Pb7O4(BO3)Br3 (C2/c): calculated and measured properties

Volume: calculated: r²SCAN+D4 21.44 Å³/atom; HSEsol 20.92 Å³/atom; rVV10 22.09 Å³/atom; r²SCAN+rVV10 20.99 Å³/atom; r²SCAN0 21.56 Å³/atom; GGA-PBEsol 21.07 Å³/atom; vdW-DF2 24.33 Å³/atom; HSE 22.04 Å³/atom; PBE+D3 21.56 Å³/atom; DFT-LDA 19.97 Å³/atom; rev-vdW-DF2 21.68 Å³/atom; r²SCAN 21.82 Å³/atom; PBE0 22.29 Å³/atom; revPBE+D3 21.5 Å³/atom | measured: 21.17 Å³/atom (293 K, diffraction)